We ran r2SCAN on SrCa3SnS5 (P1) and found that its cell volume per atom is 24.6 Å3/atom.
We ran r2SCAN on SmTl (Pm-3m) and found that its cell volume per atom is 28.3 Å3/atom. When SmTl (Pm-3m) is measured, the volume is 28.09 Å³/atom (diffraction).
We ran r2SCAN on SrTiGeO5 (Cc) and found that its cell volume per atom is 12.8 Å3/atom. When SrTiGeO5 (P21/c) is measured, the volume is 12.75 Å³/atom (diffraction).
We ran r2SCAN on TbBiNb2O8 (P2) and found that its cell volume per atom is 12.7 Å3/atom.
We ran r2SCAN on CsRbAu (Cmcm) and found that its cell volume per atom is 54.3 Å3/atom.
When Cu3NbSe3S (R3m) is calculated with r2SCAN, the cell volume per atom is 22.2 Å3/atom.
We ran r2SCAN+D4 on BiAsTe2S (P3m1) and found that its cell volume per atom is 29.2 Å3/atom.
We ran PBE on ThRuGa2 (Cmcm) and found that its cell volume per atom is 19.6 Å3/atom.
We ran r2SCAN on Y2PSe (R-3m) and found that its cell volume per atom is 23.4 Å3/atom.
We ran r2SCAN+D4 on LuI3 (P63/mmc) and found that its cell volume per atom is 48.8 Å3/atom.
When CsSnICl2 (Pmc21) is calculated with r2SCAN+rVV10, the cell volume per atom is 38.2 Å3/atom.
We ran PBEsol on CeRhPt4Si (P4/mmm) and found that its cell volume per atom is 16.2 Å3/atom.
When NiP2 (R-3) is calculated with r2SCAN, the cell volume per atom is 16.1 Å3/atom. When NiP2 (C2/c) is measured, the volume is 14.59 Å³/atom (diffraction).
We ran r2SCAN on Ba3TlN (Pnma) and found that its cell volume per atom is 34.9 Å3/atom.
We ran r2SCAN+rVV10 on TiTe (P63/mmc) and found that its cell volume per atom is 22.7 Å3/atom. In the lab, it shows a volume of 20.34 Å³/atom (diffraction).
When Ca3PN (R-3) is calculated with optB88-vdW, the cell volume per atom is 22.6 Å3/atom. In experiments on Ca3PN (Pm-3m), the volume is 21.16 Å³/atom (diffraction).
When LiCrTe2 (P-3m1) is calculated with r2SCAN+rVV10, the cell volume per atom is 23.1 Å3/atom.
We ran r2SCAN on Li2BaMg2Si2 (R-3m) and found that its cell volume per atom is 22.5 Å3/atom. When it is measured, the volume is 22.52 Å³/atom (293 K, diffraction).
When BaHgSbF (P4/nmm) is calculated with r2SCAN+rVV10, the cell volume per atom is 25.3 Å3/atom.
When AgMoO2(AsO4) (Pna21) is calculated with r2SCAN, the cell volume per atom is 13.7 Å3/atom.
When ZrNiBe4 (P-6m2) is calculated with PBEsol, the cell volume per atom is 10.7 Å3/atom.
When Bi2TeI (R-3m) is calculated with rev-vdW-DF2, the cell volume per atom is 37.9 Å3/atom.
We ran r2SCAN+rVV10 on BaAuIn3 (I4mm) and found that its cell volume per atom is 27.3 Å3/atom.
We ran r2SCAN+rVV10 on Ba2ZnSe3 (Pnma) and found that its cell volume per atom is 29.6 Å3/atom.
We ran r2SCAN+rVV10 on KNaAl2Se4 (I422) and found that its cell volume per atom is 24.2 Å3/atom.
We ran r2SCAN on BeS2 (Pa-3) and found that its cell volume per atom is 14.2 Å3/atom.
When RbTl3Br4 (Pm-3m) is calculated with r2SCAN+rVV10, the cell volume per atom is 36.8 Å3/atom.
We ran r2SCAN on ScAg2Al (Fm-3m) and found that its cell volume per atom is 17.6 Å3/atom. In the lab, it shows a volume of 17.68 Å³/atom (diffraction).
We ran r2SCAN on K2CaCu3Sb3 (P63/mcm) and found that its cell volume per atom is 26.9 Å3/atom.
We ran r2SCAN on Zr5AlSn3 (P63/mcm) and found that its cell volume per atom is 21.5 Å3/atom. In experiments on it, the volume is 21.16 Å³/atom (diffraction).
When Na2RhH5 (P4/mmm) is calculated with r2SCAN, the cell volume per atom is 11.4 Å3/atom.
We ran r2SCAN+rVV10 on KHgSbSe3 (P213) and found that its cell volume per atom is 35.3 Å3/atom.